Relaxed structures from a DFT study of interstitial Cl in PbS (Fm-3m)

They can include metastable forms and reference structures, such as a clean host or a free molecule. Learned potentials proposed many of the starting structures, and made any amorphous part.

A periodic cell (ClPb27S27, charge -1), relaxed in r2SCAN+rVV10 with forces of up to 0.12 eV/Å left:
55
Lattice="8.9129 0 -8.9129 0 8.9129 -8.9129 8.9129 8.9129 0" pbc="T T T"
S 11.637 11.658 -15.112
S 15.105 15.095 -15.113
S 8.922 8.91 -14.856
Pb 11.869 8.921 -14.874
Cl 13.365 13.364 -13.362
S 8.914 5.944 -11.872
S 5.941 8.878 -11.885
Pb 8.91 8.912 -11.888
S 11.867 8.964 -11.866
S 8.894 11.859 -11.874
Pb 6.08 6.004 -11.751
Pb 11.734 11.833 -11.738
S 15.111 11.651 -11.636
S 11.624 15.102 -11.628
Pb 5.971 2.935 -8.894
S 8.912 2.957 -8.91
S 5.953 5.945 -8.914
Pb 8.914 5.934 -8.91
S 11.87 5.946 -8.914
Pb 2.941 5.969 -8.898
S 2.972 8.907 -8.906
Pb 5.938 8.912 -8.916
S 8.911 8.903 -8.912
Pb 11.884 8.909 -8.91
S 14.853 8.907 -8.923
S 5.951 11.861 -8.93
Pb 8.911 11.87 -8.913
S 11.874 11.862 -8.893
S 8.911 14.844 -8.911
Pb 11.753 6.002 -6.075
Pb 6.076 11.834 -6.08
Pb 5.954 0.008 -5.961
Pb 8.9 2.939 -5.97
S 8.915 5.946 -5.955
Pb 0.018 5.969 -5.971
S 5.961 8.964 -5.961
S 8.929 11.861 -5.953
Pb 3.003 2.977 -5.909
S 5.893 3.038 -5.891
S 3.03 5.888 -5.888
Pb 5.914 5.931 -5.907
Pb 8.916 8.908 -5.94
S 11.885 8.879 -5.943
Pb 2.954 0.007 -2.958
S 3.032 3.036 -3.026
Pb 5.915 2.981 -3.002
Pb 3.005 5.93 -3.005
S 5.882 5.883 -3.031
Pb 5.958 8.913 -2.958
S 8.905 8.906 -2.973
Pb 0.026 2.935 -2.941
Pb 8.895 5.967 -2.945
Pb 2.942 2.934 -0.021
Pb 5.969 5.967 -0.022
Pb 8.913 8.911 -0.002

A periodic cell (ClPb27S27, charge +1), relaxed in r2SCAN+rVV10 with forces of up to 0.12 eV/Å left:
55
Lattice="8.9129 0 -8.9129 0 8.9129 -8.9129 8.9129 8.9129 0" pbc="T T T"
Cl 11.886 11.793 -14.962
S 14.957 14.771 -14.962
S 8.904 8.869 -14.92
Pb 14.9 17.755 -14.899
S 12.523 14.28 -12.702
S 11.864 8.873 -11.96
S 8.906 11.809 -11.964
Pb 6.187 5.942 -11.872
S 9.01 5.88 -11.928
S 5.938 8.876 -11.939
Pb 8.92 8.855 -11.913
Pb 5.955 11.821 -11.906
S 14.904 11.773 -11.932
Pb 11.839 11.691 -11.729
S 11.3 15.139 -11.349
S 11.802 5.907 -9.106
S 8.882 2.92 -8.966
S 5.867 5.875 -8.979
Pb 8.893 5.884 -8.99
S 8.875 8.879 -8.973
Pb 11.881 8.867 -8.989
S 14.811 8.872 -8.962
S 5.917 11.819 -8.963
Pb 8.874 11.833 -8.968
Pb 14.889 11.816 -8.976
Pb 5.966 14.811 -8.96
Pb 8.926 17.753 -8.979
S 2.93 8.916 -8.944
Pb 5.933 8.862 -8.934
S 11.869 11.82 -8.898
S 8.831 14.817 -8.936
Pb 3.009 5.853 -8.694
Pb 11.842 6.131 -6.313
S 5.964 2.9 -6
Pb 8.801 2.899 -6.008
Pb 5.971 5.923 -5.98
S 8.995 5.883 -5.976
Pb 2.995 8.757 -5.972
S 5.931 8.86 -6.001
Pb 8.889 8.864 -5.972
S 11.857 8.937 -6.025
Pb 6.074 11.846 -5.953
S 8.91 11.824 -6.009
Pb 11.91 11.835 -5.959
Pb 8.879 14.821 -6.027
S 3.051 5.926 -5.871
Pb 8.645 5.838 -3.073
Pb 3.008 0.039 -3.006
S 2.981 2.914 -3
Pb 2.971 5.899 -3.016
S 5.82 5.87 -3.049
Pb 5.969 8.874 -2.993
S 8.872 8.886 -3.038
Pb 8.89 11.788 -2.994
Pb 2.967 2.903 -0.173

A periodic cell (ClPb27S27, charge +1), relaxed in r2SCAN+rVV10 with forces of up to 0.14 eV/Å left:
55
Lattice="8.9129 0 -8.9129 0 8.9129 -8.9129 8.9129 8.9129 0" pbc="T T T"
Pb 11.867 11.849 -17.794
Pb 6.184 8.855 -14.931
Pb 11.821 8.865 -14.852
S 11.768 11.94 -14.887
S 14.825 14.787 -14.925
S 8.974 8.857 -14.826
Pb 8.898 11.716 -14.811
Pb 14.748 11.858 -14.847
Pb 11.984 14.837 -14.815
S 11.763 8.856 -12.051
S 8.806 5.885 -11.85
S 5.848 8.862 -11.941
Pb 14.78 8.861 -11.876
Pb 5.883 11.8 -11.88
S 8.804 11.813 -11.872
S 14.76 11.83 -11.934
Pb 11.847 11.853 -11.878
S 11.763 14.782 -11.866
Pb 14.781 14.817 -11.866
Pb 8.813 8.874 -11.791
Pb 17.772 11.842 -11.806
Pb 8.86 14.756 -11.712
Pb 2.858 8.858 -11.553
Pb 11.947 8.86 -9.264
S 11.835 5.827 -8.99
S 5.882 5.875 -8.97
Pb 8.906 5.906 -8.999
S 14.814 8.837 -8.969
Pb 5.926 8.854 -8.958
S 5.88 11.809 -8.97
S 11.826 11.805 -8.983
S 8.837 2.896 -8.904
S 8.824 8.821 -8.905
Pb 8.908 11.768 -8.87
Pb 14.83 11.845 -8.914
Pb 11.872 14.737 -8.898
Pb 5.893 14.755 -8.945
S 8.842 14.761 -8.891
Pb 8.884 17.776 -8.898
S 2.909 8.81 -8.771
S 10.977 8.664 -6.723
S 5.873 2.941 -6.003
S 2.878 5.722 -5.966
S 5.689 8.874 -6.013
Pb 5.721 5.841 -5.942
Cl 8.749 5.834 -5.9
Pb 11.873 11.727 -5.902
S 8.758 11.858 -5.918
Pb 8.884 14.751 -5.903
Pb 8.46 9.044 -5.784
S 12.437 8.856 -5.317
S 2.856 2.929 -2.977
Pb 2.953 5.83 -2.959
S 5.855 5.889 -3.028
S 8.813 8.847 -2.93

A periodic cell (ClPb27S27, charge +1), relaxed in r2SCAN+rVV10 with forces of up to 0.15 eV/Å left:
55
Lattice="8.9129 0 -8.9129 0 8.9129 -8.9129 8.9129 8.9129 0" pbc="T T T"
Pb 11.775 8.952 -14.952
Pb 12.118 14.836 -15.002
S 8.886 9.023 -14.895
S 11.908 11.856 -14.919
S 14.935 14.842 -14.785
S 8.874 5.933 -12.126
Pb 8.824 8.954 -12.005
Pb 11.754 11.882 -12.023
S 11.859 14.843 -11.953
Pb 14.751 14.835 -12.013
S 5.886 8.896 -11.857
S 11.84 8.902 -11.936
Pb 14.749 8.945 -11.949
S 8.856 11.857 -11.878
S 14.801 11.873 -11.857
Pb 8.766 14.841 -11.647
Pb 9.109 5.917 -9.327
S 8.943 2.942 -8.986
S 11.889 5.93 -8.991
S 2.988 8.9 -8.977
S 8.939 8.917 -8.991
Pb 11.809 8.937 -9.027
Pb 5.874 9.009 -8.968
Pb 17.775 8.959 -8.984
Pb 14.786 11.749 -8.982
Pb 8.856 11.799 -8.992
S 11.905 11.875 -8.975
Pb 11.713 14.837 -9.023
Cl 5.851 5.927 -8.916
S 14.86 8.915 -8.897
S 5.945 11.85 -8.89
S 8.899 14.844 -8.844
S 8.056 5.939 -6.807
Pb 8.817 2.989 -6.055
S 2.783 5.932 -6.027
Pb 8.813 8.849 -6.049
S 11.901 8.911 -6.009
Pb 14.793 8.946 -5.986
S 8.885 11.741 -5.979
Pb 5.869 11.801 -5.986
Pb 11.77 11.807 -6.043
Pb 8.866 14.82 -6.008
S 5.888 2.948 -5.904
S 5.887 8.92 -5.905
Pb 5.56 5.923 -5.738
S 9.478 5.909 -5.369
Pb 2.847 5.925 -3.106
Pb 11.758 8.874 -3.101
Pb 8.817 11.804 -3.088
Pb 5.835 2.9 -3.031
S 2.932 2.96 -3.019
S 8.853 8.913 -2.967
S 5.886 5.93 -2.897
Pb 2.892 2.905 -0.111
Pb 5.878 5.918 -0.052

A periodic cell (ClPb27S27, charge -1), relaxed in r2SCAN+rVV10:
55
Lattice="8.9129 0 -8.9129 0 8.9129 -8.9129 8.9129 8.9129 0" pbc="T T T"
Pb 17.722 17.782 -17.706
S 11.912 11.891 -14.873
S 8.936 8.994 -14.783
Pb 17.796 14.83 -14.809
S 14.893 14.879 -14.84
S 12.245 14.697 -12.052
Pb 12.02 17.775 -12.001
Pb 8.957 3.228 -11.864
Pb 8.908 8.928 -11.921
S 11.866 8.896 -11.88
Pb 14.648 8.926 -11.896
S 6.05 8.979 -11.887
S 8.975 11.777 -11.854
Pb 11.919 11.882 -11.918
S 14.897 11.928 -11.87
Pb 14.926 14.827 -11.938
S 9.07 6.024 -11.76
S 9.998 16.447 -10.82
Pb 11.638 14.997 -9.173
S 8.945 8.896 -8.984
Pb 11.861 8.914 -8.966
S 8.914 2.927 -8.919
Pb 8.862 5.935 -8.942
S 11.888 5.946 -8.933
Pb 14.797 5.93 -8.927
S 5.933 5.969 -8.892
Pb 5.912 8.917 -8.922
S 14.833 8.95 -8.917
S 5.944 11.892 -8.911
Pb 8.899 11.89 -8.904
S 11.873 11.87 -8.947
Pb 14.796 11.927 -8.947
S 3.122 9.021 -8.791
S 8.761 14.692 -8.578
Pb 8.924 8.936 -6.197
Pb 5.838 5.96 -6.07
Pb 8.918 2.948 -6.004
Pb 11.897 5.93 -6.029
S 3.017 5.966 -5.97
S 8.984 6.039 -6.01
Pb 2.991 8.917 -5.996
S 5.944 8.934 -5.964
S 11.898 8.949 -5.989
Pb 14.84 8.926 -5.972
Pb 5.957 11.876 -5.952
Pb 11.871 11.926 -6.02
S 5.969 2.983 -5.941
S 8.954 11.943 -5.93
Cl 8.481 9.461 -3.451
Pb 8.658 5.689 -3.267
S 2.997 2.932 -2.994
Pb 5.906 2.947 -2.991
Pb 2.975 5.933 -3.043
S 5.921 6.018 -2.927
Pb 2.96 2.972 -0.031

A periodic cell (ClPb27S27, charge +1), relaxed in r2SCAN+rVV10 with forces of up to 0.14 eV/Å left:
55
Lattice="8.9129 0 -8.9129 0 8.9129 -8.9129 8.9129 8.9129 0" pbc="T T T"
Pb 5.984 8.894 -14.808
Pb 8.945 11.924 -14.79
Pb 14.862 11.987 -14.844
Pb 11.876 14.771 -14.829
S 14.917 14.819 -14.79
S 8.89 8.908 -14.747
S 11.921 11.864 -14.71
Pb 11.691 8.914 -14.428
S 6.049 8.907 -11.899
Pb 6.007 5.877 -11.848
S 9.02 5.951 -11.776
Pb 9.022 8.906 -11.771
Pb 6.003 11.917 -11.845
S 9.016 11.881 -11.78
Pb 11.931 11.922 -11.8
S 14.97 11.863 -11.841
S 12.02 14.846 -11.828
Pb 8.97 14.855 -11.826
S 11.989 8.925 -11.654
Pb 14.961 8.898 -11.718
S 2.439 8.98 -9.438
Pb 6.371 8.914 -9.1
Pb 5.976 3.021 -8.911
S 6.097 5.893 -8.866
Pb 8.986 5.873 -8.872
Pb 2.984 5.971 -8.898
Pb 11.946 8.891 -8.852
S 14.802 8.88 -8.894
Pb 2.997 11.838 -8.885
S 6.088 11.866 -8.872
Pb 8.994 11.922 -8.863
Pb 5.966 14.772 -8.918
S 8.98 2.986 -8.793
S 11.987 5.818 -8.809
S 9.146 8.924 -8.811
Pb 17.597 8.876 -8.774
S 11.991 12.011 -8.805
S 8.967 14.845 -8.776
S 3.869 8.755 -8.014
S 11.896 8.879 -5.994
Pb 2.97 3.019 -5.907
S 6 2.956 -5.88
Pb 5.931 5.795 -5.946
Pb 0.032 5.875 -5.874
Cl 6.008 8.872 -5.864
S 3.016 5.894 -5.787
S 8.955 5.943 -5.819
Pb 9.073 8.9 -5.834
S 8.954 11.864 -5.827
Pb 12.014 8.879 -3.197
Pb 0.072 2.944 -2.896
S 3.089 2.987 -2.904
Pb 3.009 5.875 -2.895
S 6.066 5.941 -2.926
S 9.013 8.922 -2.876

A periodic cell (ClPb27S27, charge +1), relaxed in r2SCAN+rVV10 with forces of up to 0.15 eV/Å left:
55
Lattice="8.9129 0 -8.9129 0 8.9129 -8.9129 8.9129 8.9129 0" pbc="T T T"
Pb 14.763 14.812 -17.76
S 14.593 14.896 -14.963
Pb 11.763 9.01 -14.859
Pb 14.737 11.796 -14.819
S 11.802 11.856 -14.804
Pb 17.529 14.835 -14.812
S 8.844 8.883 -14.731
Pb 14.823 14.858 -12.204
S 12.033 14.836 -11.984
Pb 11.807 11.806 -11.875
S 5.91 8.87 -11.838
Pb 8.826 8.859 -11.818
S 11.856 8.902 -11.826
Pb 14.773 8.931 -11.81
Pb 5.875 11.785 -11.796
S 8.906 11.839 -11.763
S 14.833 11.774 -11.797
Pb 17.729 11.869 -11.801
Pb 8.871 14.818 -11.762
S 9.047 5.905 -11.674
Pb 11.822 5.92 -11.74
S 6.398 5.772 -9.537
Pb 11.519 14.793 -9.145
S 11.914 5.946 -8.975
Pb 11.773 2.888 -8.931
S 2.87 8.933 -8.861
Pb 5.817 8.851 -8.881
Pb 17.682 8.927 -8.864
Pb 11.783 8.952 -8.925
Pb 8.764 11.8 -8.864
Pb 14.748 11.849 -8.892
S 11.783 11.864 -8.868
S 8.877 2.908 -8.774
Pb 9.048 5.93 -8.784
S 8.881 8.899 -8.771
S 14.788 8.969 -8.825
S 5.864 11.721 -8.786
S 8.711 14.813 -8.67
S 5.088 6.057 -8.022
Pb 11.714 5.917 -5.953
Cl 2.662 5.953 -5.972
Pb 8.746 2.897 -5.87
Pb 8.733 8.927 -5.864
S 11.795 8.947 -5.893
Pb 14.725 8.967 -5.926
Pb 11.754 11.766 -5.933
S 5.877 2.963 -5.773
S 5.859 8.967 -5.806
S 8.853 11.862 -5.819
S 8.657 5.915 -5.719
Pb 5.905 5.877 -5.416
Pb 11.79 8.935 -2.962
S 2.956 2.943 -2.924
S 8.898 8.891 -2.853
S 6.111 5.853 -2.674

A periodic cell (ClPb27S27, charge -1), relaxed in r2SCAN+rVV10:
55
Lattice="8.9129 0 -8.9129 0 8.9129 -8.9129 8.9129 8.9129 0" pbc="T T T"
S 8.909 8.892 -14.862
Pb 11.805 8.881 -14.856
Pb 14.806 11.851 -14.853
S 14.875 14.841 -14.892
S 11.891 11.85 -14.822
Pb 14.846 14.798 -12.106
Pb 8.91 8.886 -11.96
S 8.923 5.883 -11.915
S 6.012 8.798 -11.94
S 11.917 8.857 -11.855
Pb 11.855 11.845 -11.914
S 8.945 11.855 -11.881
S 11.88 14.803 -11.889
Pb 14.808 8.896 -11.822
S 14.901 11.798 -11.841
Cl 5.508 5.364 -9.346
Pb 5.63 9.159 -9.215
S 9.277 9.048 -9.075
Pb 9.028 5.981 -9.02
Pb 11.949 8.888 -8.96
Pb 8.916 11.855 -8.965
S 8.943 2.999 -8.909
Pb 11.793 2.954 -8.945
S 11.971 5.823 -8.901
Pb 14.852 11.579 -8.911
S 11.951 11.781 -8.868
Pb 5.917 14.8 -8.94
S 8.875 14.849 -8.898
Pb 11.66 14.795 -8.92
S 2.901 8.777 -8.848
S 14.991 8.777 -8.766
S 6.031 11.962 -8.847
S 6.999 7.347 -7.864
Pb 8.653 8.758 -6.204
Pb 8.863 2.936 -5.99
Pb 14.788 8.881 -5.958
Pb 11.793 11.803 -5.99
S 8.906 11.885 -5.95
Pb 8.876 14.824 -5.982
S 5.949 2.991 -5.924
S 2.944 5.878 -5.933
Pb 11.836 5.902 -5.947
S 11.863 8.857 -5.905
S 9.039 5.823 -5.818
Pb 5.843 5.981 -5.837
S 5.786 9.04 -5.581
Pb 5.91 2.962 -3.059
Pb 11.762 8.852 -3.092
Pb 8.862 11.807 -3.062
Pb 2.942 5.889 -3.005
Pb 8.906 5.903 -3.021
S 8.953 8.863 -2.996
S 3.004 2.928 -2.94
S 5.957 5.839 -2.892
Pb 8.892 8.883 -0.067

A periodic cell (ClPb27S27, charge -1), relaxed in r2SCAN+rVV10:
55
Lattice="8.9129 0 -8.9129 0 8.9129 -8.9129 8.9129 8.9129 0" pbc="T T T"
Pb 11.748 11.818 -17.699
Pb 17.782 14.865 -14.886
Pb 11.823 8.914 -14.777
S 8.933 8.961 -14.817
S 11.905 12.006 -14.778
S 14.894 14.867 -14.84
S 6.316 8.784 -12.026
Pb 6.005 11.799 -11.977
Pb 11.871 6.244 -11.889
Pb 8.976 8.907 -11.929
Pb 11.844 11.922 -11.916
S 14.864 11.896 -11.873
Pb 17.645 11.907 -11.898
S 8.989 11.966 -11.857
Pb 14.856 14.856 -11.934
S 8.981 6.006 -11.824
S 11.984 14.763 -11.791
S 12.053 9.058 -11.731
S 3.993 10.419 -10.812
Pb 5.665 9.026 -9.158
Pb 14.791 5.942 -8.966
Pb 8.806 5.988 -8.957
S 11.903 11.873 -8.981
Pb 14.804 11.882 -8.968
S 8.876 3.012 -8.88
S 5.935 5.916 -8.907
S 11.896 5.892 -8.887
S 8.884 8.943 -8.863
Pb 11.808 8.912 -8.934
S 14.842 8.914 -8.909
Pb 17.741 8.905 -8.914
Pb 8.851 11.887 -8.932
S 8.918 14.862 -8.871
Pb 11.818 14.862 -8.912
S 6.069 11.973 -8.796
S 2.792 8.759 -8.524
Pb 11.851 11.927 -6.199
Pb 8.784 8.94 -6.06
S 5.944 3.011 -5.972
Pb 8.842 2.99 -5.969
Pb 11.838 5.936 -6.035
Pb 5.878 5.986 -6.027
S 5.981 8.945 -5.955
Pb 14.842 8.912 -6.022
S 11.952 9.065 -6.024
Pb 5.927 11.893 -5.988
S 3.025 6.047 -5.88
S 8.95 5.973 -5.902
S 8.91 11.924 -5.929
Cl 2.594 3.562 -3.434
Pb 11.574 8.63 -3.306
S 5.971 5.92 -2.952
Pb 8.807 5.923 -3.003
Pb 5.936 8.916 -3.038
S 8.867 9.007 -2.889

A periodic cell (ClPb64S64, charge -1), relaxed in r2SCAN+rVV10:
129
Lattice="-11.8838 0 11.8838 0 11.8838 11.8838 -11.8838 11.8838 0" pbc="T T T"
Pb -0.006 0.004 0.005
Pb -2.965 2.965 0.006
Pb -5.906 5.91 0.02
Pb -8.948 8.947 0.019
Pb -2.965 0.004 2.965
Pb -5.944 2.985 2.988
S -2.967 2.965 2.968
Pb -0.005 2.966 2.966
Pb -2.985 5.943 2.986
Pb -8.905 5.951 2.995
Pb -11.869 8.909 2.985
Pb -5.95 8.905 2.993
S -11.886 11.886 2.969
Pb -8.909 11.87 2.988
S -5.95 5.949 3.055
S -8.905 8.905 3.058
Pb -5.905 0.015 5.905
Pb -8.905 2.991 5.95
S -5.945 3.048 5.946
Pb -2.987 2.985 5.944
S -8.957 5.904 5.897
Pb -0.019 5.911 5.906
Pb -14.837 8.947 5.908
S -5.897 8.957 5.896
S -8.906 11.808 5.948
S -14.821 11.92 5.942
Pb -11.867 11.871 5.946
Pb -5.948 11.869 5.947
S -11.915 14.818 5.944
Pb -8.948 14.842 5.907
S -3.054 5.949 5.95
Pb -11.86 5.951 5.95
Pb -5.952 5.954 5.954
S -11.797 8.906 5.95
Pb -8.902 8.903 5.952
Pb -2.993 8.904 5.951
Pb -8.95 0.017 8.949
Pb -11.865 2.985 8.91
S -8.908 3.049 8.909
Pb -5.949 2.992 8.906
Pb -14.834 5.911 8.949
S -11.799 5.949 8.905
Pb -8.9 5.953 8.902
Pb -2.996 5.951 8.904
S -14.847 8.912 8.911
Pb -11.862 8.905 8.906
Pb -5.952 8.902 8.902
S -3.058 8.905 8.905
Pb -0.019 8.948 8.948
S -5.948 11.808 8.906
S -17.825 11.898 8.913
Pb -14.841 11.896 8.91
S -11.884 11.887 8.915
Pb -8.907 11.869 8.907
Pb -2.987 11.87 8.91
Pb -11.897 14.84 8.91
S -8.916 14.848 8.916
Pb -5.906 14.841 8.948
S -14.856 14.851 8.915
S -11.896 17.826 8.913
S -5.897 5.904 8.957
Pb -17.702 9.032 9.035
S -8.958 8.957 8.958
Pb -9.042 17.71 9.042
S -8.904 5.949 11.799
S -5.95 8.905 11.797
S -11.887 2.965 11.887
Pb -8.909 2.986 11.866
S -14.817 5.941 11.921
Pb -11.868 5.944 11.869
Pb -5.951 5.951 11.859
S -17.828 8.911 11.89
Pb -14.842 8.908 11.896
S -11.888 8.914 11.889
Pb -8.905 8.904 11.862
Pb -2.985 8.909 11.869
S -20.795 11.921 11.918
Pb -17.828 11.897 11.897
S -14.851 11.885 11.887
Pb -11.884 11.883 11.883
S -8.915 11.887 11.884
Pb -5.945 11.871 11.868
S -2.968 11.886 11.886
S -11.887 14.85 11.888
Pb -8.91 14.84 11.898
S -5.943 14.818 11.915
S -17.823 14.85 11.882
Pb -14.855 14.854 11.884
S -14.852 17.821 11.887
Pb -11.901 17.829 11.902
S -8.912 17.827 11.895
S -11.92 20.794 11.921
S -11.921 5.941 14.818
Pb -8.948 5.911 14.834
Pb -11.894 8.908 14.843
S -8.91 8.912 14.848
Pb -5.908 8.948 14.837
Pb -8.908 11.896 14.843
S -5.942 11.921 14.821
S -20.795 14.817 14.823
Pb -17.827 14.841 14.841
S -17.826 17.827 14.843
Pb -14.837 17.828 14.839
S -14.818 20.794 14.819
S -14.85 8.914 14.851
S -17.823 11.887 14.854
Pb -14.855 11.884 14.855
S -11.887 11.886 14.852
S -14.85 14.85 14.851
Pb -11.883 14.855 14.855
S -8.914 14.851 14.857
S -11.886 17.821 14.853
S -21.046 17.586 17.573
S -17.58 21.034 17.58
Pb -9.033 9.03 17.704
Pb -17.699 17.713 17.699
S -11.89 8.912 17.829
S -14.854 11.887 17.823
Pb -11.895 11.897 17.83
S -8.912 11.897 17.826
S -17.822 14.848 17.823
Pb -14.841 14.842 17.828
S -11.881 14.851 17.824
S -14.843 17.826 17.826
Cl -19.312 19.307 19.315
S -11.918 11.921 20.796
S -14.823 14.818 20.795
S -17.572 17.584 21.049
S -21.044 21.037 21.044

A periodic cell (ClPb64S64, charge +1), relaxed in r2SCAN+rVV10:
129
Lattice="-11.8838 0 11.8838 0 11.8838 11.8838 -11.8838 11.8838 0" pbc="T T T"
Pb -5.931 5.948 0.025
S -5.913 5.932 2.946
S -2.944 2.975 2.973
Pb -0.116 2.976 2.964
Pb -8.922 5.936 3
Pb -3.013 5.966 2.962
S -8.921 8.918 2.995
Pb -5.934 8.913 2.978
Pb -8.915 11.73 2.974
S -11.879 11.887 2.98
S -5.909 2.947 5.937
Pb -8.913 3.008 5.934
Pb -11.86 5.947 5.938
S -8.927 5.928 5.925
Pb -5.977 5.946 5.948
S -3.119 5.948 5.944
Pb -0.242 5.913 5.908
S -11.911 8.944 5.948
S -5.969 8.889 5.942
S -8.907 11.704 5.942
S -14.853 11.889 5.945
Pb -11.899 11.856 5.948
S -11.846 14.883 5.943
Pb -5.93 0.025 5.95
Pb -3 2.963 5.963
Pb -14.834 8.93 5.952
Pb -8.916 8.861 5.96
Pb -2.988 8.927 5.955
Pb -8.94 14.566 6.118
S -8.905 2.999 8.915
S -5.969 5.943 8.887
Pb -14.826 5.954 8.922
S -11.913 5.959 8.932
Pb -8.908 5.963 8.86
Pb -2.978 5.956 8.928
Pb -17.844 8.921 8.922
S -14.861 8.925 8.919
Pb -11.901 8.929 8.921
S -8.92 8.945 8.936
Pb -5.93 8.91 8.913
S -2.979 8.928 8.922
Pb -8.907 11.838 8.944
Pb -20.794 11.879 8.929
S -17.825 11.891 8.914
Pb -14.851 11.885 8.928
S -11.883 11.901 8.92
S -5.946 11.885 8.918
Pb -2.96 11.88 8.922
Pb -17.802 14.863 8.911
S -14.85 14.864 8.911
Pb -11.899 14.884 8.922
S -8.904 14.884 8.906
S -11.942 17.845 8.961
Pb -8.871 17.81 9.158
Pb -8.909 2.982 11.726
S -8.905 5.94 11.719
Pb -11.906 5.954 11.845
Pb -8.914 8.951 11.835
Pb -11.882 0.008 11.881
S -11.876 2.987 11.883
Pb -5.916 5.95 11.868
S -14.854 5.95 11.883
Pb -20.801 8.93 11.874
S -17.829 8.915 11.887
Pb -14.862 8.929 11.88
S -11.887 8.928 11.89
S -5.949 8.92 11.883
Pb -2.97 8.924 11.877
S -20.795 11.885 11.89
Pb -17.824 11.892 11.893
S -14.852 11.893 11.889
Pb -11.896 11.893 11.884
S -8.911 11.888 11.891
Pb -5.926 11.884 11.886
S -2.969 11.893 11.889
S -17.814 14.857 11.882
Pb -14.848 14.859 11.865
S -11.871 14.865 11.891
Pb -8.908 14.852 11.917
S -5.934 14.856 11.889
S -14.85 17.832 11.879
Pb -11.898 17.836 11.887
S -11.89 20.814 11.896
S -8.916 17.829 12.027
Pb -8.966 6.121 14.574
Cl -20.788 14.796 14.797
S -8.905 14.847 14.845
Pb -5.94 14.847 14.846
S -17.751 17.824 14.792
Pb -14.844 17.852 14.834
S -11.854 5.95 14.873
S -14.864 8.915 14.859
Pb -11.916 8.935 14.879
S -8.921 8.912 14.877
S -17.818 11.878 14.855
Pb -14.856 11.871 14.855
S -11.874 11.898 14.859
Pb -8.917 11.92 14.851
S -5.941 11.886 14.857
Pb -2.981 11.87 14.852
Pb -17.69 14.878 14.871
S -14.866 14.853 14.851
Pb -11.876 14.866 14.857
S -11.846 17.828 14.875
Pb -17.807 20.787 14.852
S -14.859 20.807 14.862
Pb -11.908 20.791 14.852
S -20.233 17.163 17.164
S -11.937 8.975 17.836
Pb -8.886 9.171 17.811
Pb -17.8 11.867 17.83
S -14.851 11.883 17.827
Pb -11.897 11.898 17.834
S -8.915 12.039 17.829
S -17.752 14.79 17.826
Pb -14.834 14.845 17.846
S -11.846 14.885 17.823
S -14.741 17.819 17.813
S -17.851 20.78 17.823
Pb -17.601 17.858 17.853
S -21.337 18.367 18.36
S -11.888 11.906 20.806
Pb -17.79 14.852 20.782
S -14.845 14.867 20.801
Pb -11.892 14.858 20.784
S -17.851 17.826 20.776
Pb -23.763 20.79 20.788
S -20.809 20.854 20.843
Pb -14.854 14.857 23.748

A periodic cell (ClPb27S27, charge -1), relaxed in r2SCAN+rVV10:
55
Lattice="8.9129 0 -8.9129 0 8.9129 -8.9129 8.9129 8.9129 0" pbc="T T T"
Pb 11.92 11.903 -17.795
Pb 14.878 14.868 -17.755
Pb 8.932 8.943 -17.615
Pb 8.965 11.896 -14.854
S 11.874 11.905 -14.888
S 14.852 14.862 -14.854
Pb 5.994 8.942 -14.823
S 8.893 8.883 -14.832
Pb 14.906 11.915 -14.815
Pb 11.967 14.872 -14.836
S 8.813 6.007 -12.014
Pb 8.92 3.219 -11.881
S 6.033 8.861 -11.933
Pb 8.945 8.942 -11.864
Pb 3.254 8.95 -11.875
S 11.78 9.022 -11.89
S 8.853 11.796 -11.947
S 14.821 11.839 -11.893
S 11.928 14.975 -11.918
Pb 11.853 5.949 -11.828
Pb 5.978 5.951 -11.828
Pb 5.955 11.895 -11.834
Pb 11.943 11.909 -11.847
Pb 14.676 8.938 -11.735
Pb 9.149 14.66 -11.688
S 8.87 3.031 -8.963
S 8.898 8.981 -9.022
Pb 8.965 5.938 -8.942
S 5.919 5.971 -8.911
S 11.861 5.958 -8.926
S 2.971 8.925 -8.893
Pb 5.953 8.944 -8.886
Pb 11.911 8.95 -8.868
S 14.84 8.952 -8.883
S 5.912 11.901 -8.921
Pb 8.956 11.891 -8.857
S 11.852 11.892 -8.94
S 8.874 14.925 -8.918
Pb 5.993 3.051 -8.808
Pb 3.088 5.988 -8.8
S 9.051 5.775 -6.239
Pb 9.032 8.913 -6.085
S 5.785 9.047 -6.135
S 2.972 5.971 -5.964
S 8.906 11.854 -5.974
Pb 3.072 3.047 -5.888
S 5.95 2.964 -5.937
Pb 0.068 5.955 -5.931
Pb 3.011 8.949 -5.947
S 11.915 8.949 -5.932
Pb 6.188 6.148 -5.686
S 7.783 7.649 -4.067
S 2.925 3.067 -3.013
S 5.641 5.745 -2.812
Cl 9.451 9.438 -2.509
